First-principles data

RbVI3 (P63/mmc), on the lattice of CsVI3; MACE-MPA-0 (machine-learned potential) (remark: without LO-TO splitting); ω$_{max}$(Γ): 215 cm-1
VCu$_{3}$ (No. 221); DFT (PBEsol) (remark: without LO-TO splitting); ω$_{max}$(Γ): 260 cm-1
YGaAs$_{2}$ (No. 115); AM05 (remark: without LO-TO splitting); ω$_{max}$(Γ): 225 cm-1
FePtCu$_{2}$ (No. 99); DFT (PBEsol) (remark: without LO-TO splitting); ω$_{max}$(Γ): 264 cm-1
LaAuSO$_{2}$ (No. 4), -1.2% biaxial strain parallel to (001); MACE-MPA-0 (machine-learned potential) (remark: doubtful: this method may have relaxed the cell to another structure than the given one; without LO-TO splitting); ω$_{max}$(Γ): 552 cm-1
PtZr$_{2}$S$_{3}$Se$_{3}$ (No. 156); r²SCAN+D3(BJ) (remark: without LO-TO splitting); ω$_{max}$(Γ): 334 cm-1
CaCdSn$_{2}$O$_{6}$ (No. 44); r²SCAN+D3(BJ) (remark: without LO-TO splitting); ω$_{max}$(Γ): 753 cm-1
Rh$_{2}$ZnIn (No. 123), same cell size and shape as Rh$_{2}$ZnAl; HSE12s (remark: without LO-TO splitting); ω$_{max}$(Γ): 263 cm-1
Cu$_{3}$Al (No. 44); PET-OMat-S (machine-learned potential) (remark: without LO-TO splitting); ω$_{max}$(Γ): 302 cm-1
V3W5 (Im-3m), +1.5% biaxial strain in the (110) plane; PET-OMat-S (machine-learned potential) (remark: without LO-TO splitting); ω$_{max}$(Γ): 289 cm-1
CdZn4STe4 (I-4); Stillinger-Weber (force field) (remark: without LO-TO splitting); ω$_{max}$(Γ): 408 cm-1
Ga$_{3}$AlN$_{3}$P (No. 160); MACE-MPA-0 (machine-learned potential) (remark: without LO-TO splitting); ω$_{max}$(Γ): 499 cm-1
Sb$_{4}$Se$_{3}$ (No. 62); HSE06+D3(BJ) (remark: without LO-TO splitting); ω$_{max}$(Γ): 225 cm-1
ordered HgSe$_{0.4}$Te$_{0.6}$ (No. 160), -0.75% [1-100] uniaxial strain; DFT (PBEsol) (remark: without LO-TO splitting); ω$_{max}$(Γ): 165 cm-1
RbK2NaBr4 (P2/m), -1.5% biaxial strain in the (001) plane; DFT (PBEsol) (remark: without LO-TO splitting); ω$_{max}$(Γ): 150 cm-1
KSmSe$_{2}$ (No. 166), external pressure of 1 GPa; CHGNet 0.3.0 (machine-learned potential) (remark: without LO-TO splitting); ω$_{max}$(Γ): 144 cm-1
LaCuGe$_{3}$ (No. 107); DFT (PBEsol) (remark: without LO-TO splitting); ω$_{max}$(Γ): 234 cm-1
Li$_{2}$TiN$_{2}$ (No. 164); r2SCAN meta-GGA (remark: without LO-TO splitting); ω$_{max}$(Γ): 699 cm-1
ordered Cd$_{0.5}$Zn$_{0.5}$Te (No. 25), -1% biaxial strain parallel to (001); r2SCAN meta-GGA (remark: without LO-TO splitting); ω$_{max}$(Γ): 191 cm-1
L10 NiFe (No. 123), ε = +3% along [100], all other strain components zero; r2SCAN meta-GGA (remark: without LO-TO splitting); ω$_{max}$(Γ): 290 cm-1
ordered Rb$_{0.5}$K$_{2.5}$P (No. 156), -1.5% biaxial strain parallel to (0001); HSE06 hybrid DFT (remark: without LO-TO splitting); ω$_{max}$(Γ): 174 cm-1
AgCuGa$_{2}$O$_{4}$ (No. 187), -3.6% biaxial strain parallel to (0001); LDA+U (remark: without LO-TO splitting); ω$_{max}$(Γ): 769 cm-1
Fr$_{2}$CuAgTiTe$_{4}$ (No. 21); PET-MAD-S 1.6+D3(BJ) (machine-learned potential) (remark: without LO-TO splitting); ω$_{max}$(Γ): 271 cm-1
CsRbIn$_{2}$O$_{2}$ (No. 8); HSE06 hybrid DFT (remark: without LO-TO splitting); ω$_{max}$(Γ): 400 cm-1
LiSb3O4Cl2 (Amm2), +1% biaxial strain in the (100) plane; DFT (PBEsol) (remark: without LO-TO splitting); ω$_{max}$(Γ): 557 cm-1
Sc$_{3}$As$_{2}$S (No. 164), +1.2% biaxial strain parallel to (0001); DFT-LDA (remark: without LO-TO splitting); ω$_{max}$(Γ): 310 cm-1
B2 FeSi, +1% biaxial strain parallel to (111); DFT (PBEsol) (remark: without LO-TO splitting); ω$_{max}$(Γ): 348 cm-1; vs experiment: unstrained FeSi (cubic B20, P213): highest zone-centre phonon = 436 cm⁻¹ (Raman scattering)
SrCuAgGeS3Se (P1), at 8 GPa; HSE06 hybrid DFT (remark: without LO-TO splitting); ω$_{max}$(Γ): 439 cm-1
Cd3S2Se (Imm2); PET-MAD-S 1.6 (machine-learned potential) (remark: without LO-TO splitting); ω$_{max}$(Γ): 283 cm-1
BP (P63/mmc), at 2 GPa; PET-OMat-S (machine-learned potential) (remark: without LO-TO splitting); ω$_{max}$(Γ): 338 cm-1; vs experiment: BP (zinc blende, F-43m) at ambient pressure: highest zone-centre phonon = 794 cm⁻¹ (300 K, Raman scattering)
LiLuPdSn (No. 216), same cell size and shape as LiLuNiSn; r2SCAN meta-GGA (remark: without LO-TO splitting); ω$_{max}$(Γ): 383 cm-1
LiAg$_{3}$ (No. 221); PET-MAD-S 1.6 (machine-learned potential) (remark: without LO-TO splitting); ω$_{max}$(Γ): 301 cm-1